Computed values

trigonal SiC in P3m1 ((10-10) plane strained biaxially by -2.4%) was studied in GFN1-xTB (tight binding), where its calculated minimum vertical band gap equals 2.865 eV. Experiment gives unstrained SiC (3C, F-43m) a smallest direct gap of 6.0 eV (298 K). cubic In$_{3}$GaN$_{4}$ in P-43m ((001) plane strained biaxially by +0.75%) was studied in GFN1-xTB (tight binding), where its mean atomic volume equals 16.2 Å3/atom. Within GGA-PBEsol, orthorhombic Co$_{2}$Ni$_{3}$Si$_{10}$ in Immm is found to have a mean atomic volume of 12.7 Å3/atom. Lu4PdCd in F-43m was studied in WC (remark: doubtful: it includes the strain energy of another functional's geometry), where its E$_{form}$ equals -0.46 eV per atom. tetragonal CdZnSn$_{2}$Sb$_{4}$ in I-4 (-1% [100] uniaxial strain) was studied in GGA-PBE, where its unit-cell parameter c equals 13.05 Å, its mass per unit volume equals 5.459 g/cm3, its mean nearest-neighbour (NN) spacing equals 2.751 Å, its shortest Cd nearest-neighbour distance equals 2.834 Å, its first-shell Cd bond distance (max.) equals 2.835 Å and its average lateral strain equals 0.351 %. rhombohedral ZnPt$_{2}$In$_{3}$ in R3m was studied in PET-OMat-S (machine-learned potential), where its bulk modulus equals 88 GPa. Within vdW-DF2, VAsO5 in P-1 (+1% biaxial strain in the (001) plane) is found to have a strain energy per atom of 1.147 meV atom⁻¹ and a direction-averaged in-plane stress σ$_{ip}$ (positive for tension) of 1.152 GPa. tetragonal Pb$_{2}$TiSnO$_{6}$ in P4/mmm was studied in GGA-PBEsol (remark: doubtful), where its electron effective mass equals 0.71 m_0. MgSnSeTe in Ima2 was studied in SevenNet-0 (machine-learned potential) (remark: without LO-TO splitting), where its highest-frequency Γ mode without LO–TO splitting equals 272 cm⁻¹. monoclinic Ta$_{3}$VO$_{10}$ in Pm was studied in WC (remark: doubtful), where its electron effective mass equals 1.68 m_0. Within SevenNet-0 (machine-learned potential), hexagonal Ba$_{2}$CuS$_{3}$ in P-6 is found to have a mean atomic volume of 35.6 Å3/atom. monoclinic Sn$_{3}$Ge$_{3}$N$_{8}$ in Pm was studied in GGA-PBE, where its unit-cell parameter a equals 8.493 Å, its lattice constant b equals 3.285 Å, its unit-cell parameter c equals 8.539 Å, its mass per unit volume equals 5.477 g/cm3, its mean nearest-neighbour (NN) spacing equals 1.914 Å and its conventional unit cell angle β equals 119.2 degrees. Within PET-OMAD-S (machine-learned potential), alpha-PbO2-type MgH$_{2}$ (relaxed from Pca21) is found to have a ΔE (vs. Pbcn phase) of -0.040 meV atom⁻¹. Within PET-OMAD-S (machine-learned potential), tetragonal La$_{2}$ReO$_{5}$ in I4/m (-1% [110] uniaxial strain) is found to have a mean atomic volume of 15.2 Å3/atom. monoclinic MgZnO$_{2}$ in Cm was studied in GGA-PBE, where its E$_{form}$ equals -2.05 eV per atom. α-Ga was studied in WC (remark: doubtful: it includes the strain energy of another functional's geometry), where its ΔE (vs. I-43d phase) equals -8.97 meV atom⁻¹. Within GGA-PBEsol, VTi3Si3Ge in Pm is found to have a mass per unit volume of 5.150 g/cm3, a mean nearest-neighbour (NN) spacing of 2.546 Å, a unit-cell parameter a of 4.302 Å, a lattice constant b of 3.531 Å, a unit-cell parameter c of 7.472 Å and a conventional unit cell angle β of 93.34 degrees. Heusler Co$_{2}$MnGa was studied in GGA-PBE, where its mean atomic volume equals 11.6 Å3/atom. Within DFT-LDA, 1T-SnS$_{2}$ is found to have a mean atomic volume of 21.7 Å3/atom. Sn3Si3C2 in P3m1 was studied in PET-OMat-S (machine-learned potential), where its mean atomic volume equals 18.3 Å3/atom. Within DFT-LDA, a sheet of InGaSSe (+3% biaxial strain in its plane) is found to have a mean nearest-neighbour (NN) spacing of 2.498 Å, a vertical height h between the lowest and highest atoms of 4.856 Å, a shortest In nearest-neighbour distance of 2.573 Å and a first-shell In bond distance (max.) of 2.587 Å. Within GGA-PBEsol, monoclinic Mg$_{3}$CdZn$_{4}$O$_{8}$ in Pm (+1% [001] uniaxial strain) is found to have a first-shell Mg bond distance (max.) of 2.006 Å and an average lateral strain of -0.327 %. Within WC, InLa in Pm-3m (on the lattice of ThLa) is found to have a calculated E$_{g}$ of 0.00 eV. tetragonal CdHgBr$_{2}$I$_{2}$ in P-4m2 ((001) plane strained biaxially by +1.5%) was studied in PBEsol+D3(BJ), where its calculated minimum vertical band gap equals 1.174 eV. Within GGA-PBE, rhombohedral Ge$_{3}$Si$_{3}$N$_{8}$ in R3 ((10-10) plane strained biaxially by -1.2%) is found to have a mean atomic volume of 10.5 Å3/atom. cubic Cu$_{2}$Se in Pn-3m (at 4.5 GPa) was studied in GGA-PBEsol (remark: doubtful), where its reciprocal of the direction-averaged inverse hole effective mass equals 0.554 m_0. In experiments on Cu2Se (phase not stated) at ambient pressure, the hole mass is 0.5 m_e (300 K, approximate). Within GGA-PBE, tetragonal Sc$_{4}$InN$_{5}$ in I4/mmm is found to have a lowest optical phonon frequency at Γ (imaginary shown as negative) of 109.4 cm⁻¹. omega-phase Ti was studied in GGA-PBE (remark: without LO-TO splitting), where its highest-frequency Γ mode without LO–TO splitting equals 218 cm⁻¹. half-Heusler LiMgBi was studied in optB88-vdW, where its E$_{form}$ equals -0.48 eV per atom. fcc Pd was studied in GGA-PBEsol, where its elastic constant C$_{44}$ equals 77.15 GPa. Measurements on Pd (Fm-3m) find a C44 of 71.7 GPa (single crystal, 300 K, adiabatic). rhombohedral graphite (C) in R-3m was studied in rev-vdW-DF2, where its mean atomic volume equals 8.7 Å3/atom. When C (R-3m) is measured, the volume is 8.74 Å³/atom (diffraction). rhombohedral NaSr$_{3}$BiO$_{6}$ in R-3c (+1.2% [1-100] uniaxial strain) was studied in GGA-PBE, where its average lateral strain equals -0.315 %.